Computed values

beta-TlNO3 by r2SCAN => volume 15.1 Å³ per atom; vs expt.: TlNO3 (Pnma): volume = 15.61 Å³/atom (300 K, diffraction)
Rb2MgBr4 [I4/mmm] by r2SCAN+rVV10 => volume 33.4 Å³ per atom
Ag2Ca2Ge [C2/m] by r2SCAN => volume 24.1 Å³ per atom
Co2VB4 [Immm] by r2SCAN => volume 7.7 Å³ per atom
Ti4RhIr [C2/m] by r2SCAN => volume 15.2 Å³ per atom
Sn8RhY4 [Pmm2] by r2SCAN => volume 25.4 Å³ per atom
Ag3TlBr2Cl6 [C2/m] by r2SCAN+rVV10 => volume 24.7 Å³ per atom
TlOs(SO4)2 [C2/m] by r2SCAN => volume 14.5 Å³ per atom
PaMnGe2O8 [I-4m2] by r2SCAN+U => volume 12.2 Å³ per atom
Zr2RaF10 [C2/c] by r2SCAN => volume 15.8 Å³ per atom
C11H8Br3O7Re [P-1] by r2SCAN+rVV10 => volume 12.5 Å³ per atom
C28H20N2 [P-1] by r2SCAN+rVV10 => volume 9.4 Å³ per atom
CaGe3 [I4/mmm] by r2SCAN => volume 20.8 Å³ per atom
Sr3Zn3Ga8 [Immm] by r2SCAN => volume 20.4 Å³ per atom
CsTi3Si2O25P6 [C2/c] by r2SCAN+U => volume 14.0 Å³ per atom; vs expt.: CsTi3Si2O25P6 (P-31c): volume = 13.62 Å³/atom (diffraction)
Ca2TaPt3Ge4 [P-4m2] by r2SCAN => volume 19.1 Å³ per atom